[r2SCAN+rVV10] GeS2 [P-4m2]: E_f = -0.36 eV atom⁻¹ [experiment: GeS2 (P21/c): formation enthalpy -125 kJ/mol (at 298 K, by fluorine bomb calorimetry)]
[DFT-r2SCAN] LuCuZnAs2 [Pnma]: E_f = -0.58 eV atom⁻¹